With PBE+D3(BJ), we obtain for a neutral O vacancy (next to 2 Al and 1 Ga) in InGaAl2O6 (Cm) (30-atom cell, from the pure elements) (remark: doubtful: it includes the strain energy of another functional's geometry) an energy of formation of 4.74 eV.
With GGA-PBE, we obtain for ThCr2Si2-type SrCo2P2(101) surface (7.1 Å slab) an E_vac − EF of 4.22 eV.
With LDA, we obtain for Ti2AlN(11-20) surface (P6_3/mmc) (6.0 Å slab) an E_vac − EF of 3.38 eV.
Calculations on the neutral Al self-interstitial in GaAl2As3 (Imm2) (30 atoms per supercell, pure elements as reference) with GGA-PBEsol yield an energy of formation of 3.04 eV.
Calculations on N at the C position (site 3 of 5) in silicon carbide (SiC) (P3m1) (site fraction 1/20) with HSEsol (remark: doubtful) yield a net spin magnetic moment per cell of 0.500 μB and a maximum site-projected spin moment of 0.007 μB.
Calculations on Zr at the Sc position in scandium aluminate (ScAlO3) (R3c) (12.5% Zr-doped) with r²SCAN yield a net spin magnetic moment per cell of 0.999 μB and a maximum site-projected spin moment of 0.383 μB.
Calculations on face-centered cubic rhodium(111) surface (15.3 Å slab) with GGA-PBEsol yield an average nearest-neighbor distance of 2.651 angstrom, a slab thickness d between the centres of the outermost atoms of 13.01 angstrom and a minimum nearest-neighbour distance of 2.641 angstrom.
Calculations on Hg at the Ga position in ordered CuIn0.5Ga0.5O2 (Pmma) (site fraction 1/4) with LDA yield a net spin magnetic moment per cell of 0.942 μB and a maximum site-projected spin moment of 0.086 μB.
Calculations on CoNiTi2O6 (R3) with BLYP (remark: not the ground state) yield a maximum site-projected spin moment of 2.494 μB.
With GGA-PBEsol, we obtain for Mg6SiSn2(001) surface (Immm) (14.0 Å slab) (remark: doubtful: the gap is so narrow that the bands may be crossed or inverted) a calculated band gap of 0.11 eV.
With HSE06@PBE, we obtain for the (11-20) surface of ferroelectric LiNbO3 (R3c) (10.3 Å film) an ionization potential (IP) of 8.14 eV.
Calculations on PtNiGeSi(010) surface (Pmc2_1) (11.8 Å slab) with GGA-PBEsol yield an E_vac − EF of 4.79 eV.
Calculations on HfSnC2 (Cm) with GGA-PBE yield a ρ_calc of 8.218 g/cc, an average nearest-neighbor distance of 2.185 angstrom, a lattice parameter along the a axis of 6.287 angstrom, a unit-cell parameter b of 10.94 angstrom, a lattice constant c of 5.660 angstrom and an angle between the a and c axes of the conventional cell of 90.06 °.
Calculations on wolframite nickel tungstate(001) surface (7.4 Å slab) with GGA-PBE yield an ionization potential (IP) of 6.59 eV.
With PET-OMAD-S (machine-learned potential), we obtain for a neutral Nb-on-Ge antisite in A15 niobium-germanium (Pm-3n) (32-atom simulation cell, Nb-rich chemical potentials) an energy of formation of 0.16 eV.
With r²SCAN, we obtain for Sr2LaTaAs4 (C2/m) an average DOS within approximately ±0.2 eV of the Fermi level of 0.151 states/eV per atom.
Calculations on a neutral In vacancy in a sheet of GeIn2Te4 (28-atom cell) with LDA yield an average DOS within approximately ±0.4 eV of the Fermi level of 0.443 states/eV per atom.
With RPBE+D3, we obtain for LaGaTe3 (P3m1) a volume per atom of 36.2 A^3/atom.
With PET-MAD-S 1.6 (machine-learned potential), we obtain for GeSi3C3Sn (P3m1) a shear modulus (VRH average) of 89.96 GPa, a Hill-averaged Young's modulus of 223.7 GPa, a second-order elastic constant C11 of 249.6 GPa, a second-order elastic constant C12 of 82.94 GPa, a second-order elastic constant C13 of 77.02 GPa and a second-order elastic constant C33 of 343.4 GPa.
With PBE0@PBE, we obtain for GaAlO3 (R-3) a calculated minimum direct band gap of 6.696 eV. As measured, GaAlO3 (alloy, R-3c) has a band gap of 6.45 eV (film, XPS energy-loss onset).
Calculations on a neutral Cu vacancy defect in CuInSn2O6 (R3) (40 atoms per supercell, pure elements as reference) with r²SCAN (remark: doubtful: it includes the strain energy of another functional's geometry) yield an energy of formation of 0.26 eV.
With SevenNet-0 (machine-learned potential), we obtain for ZnAsS (Pnma) a ΔHf of -0.37 eV/atom.
With PBE+D3(BJ), we obtain for Sn3S2Se3Te (Cm) a ΔHf of -0.36 eV/atom.
With PBE+D3(BJ), we obtain for the (010) surface of In3Ga2As5 (Cm) (4.2 Å film) an electron affinity of 3.51 eV.
With rev-vdW-DF2, we obtain for a sheet of Bi3SbTe6 (Pm) (2 layers) an ionization potential (IP) of 5.19 eV.
With r²SCAN, we obtain for Sr3Fe2O5(010) surface (Immm) (7.6 Å slab) an E_vac − EF of 1.73 eV.
With LDA, we obtain for Si substituting for Bi (site 1 of 3) in Bi3V3N8 (Pm) (1 in 6) a ΔE_sub of -1.92 eV.
With PBE+D3(BJ), we obtain for a neutral In vacancy (next to 1 As and 3 P) in In2PAs (P3m1) (36-atom cell, from the pure elements) (remark: doubtful: it includes the strain energy of another functional's geometry) an energy of formation of 3.52 eV.
Calculations on Hf at the Zr position in ZrNbC2 (P4/mmm) (site fraction 1/8) with GGA-PBE (remark: doubtful) yield a ΔE_sub of -0.22 eV.
Calculations on InGa2PSb2 (I-4m2) with GGA-PBEsol yield a lattice parameter along the a axis of 4.252 angstrom, a lattice constant c of 18.16 angstrom, a ρ_calc of 5.348 g/cc, an average nearest-neighbor distance of 2.566 angstrom and a minimum nearest-neighbour distance of 2.464 angstrom.
With HSE, we obtain for ordered In0.75Ga0.25Te0.5Se0.5(100) surface (C2) (12.2 Å slab) (remark: doubtful: the cells may differ in a second way, such as a distortion that only some of them made, so their differences needn't come from the stated change) an ionization potential (IP) of 5.32 eV.
Calculations on WReO6 (P4/mmm) with PBE+rVV10L yield an average DOS within approximately ±0.4 eV of the Fermi level of 0.168 states/eV per atom.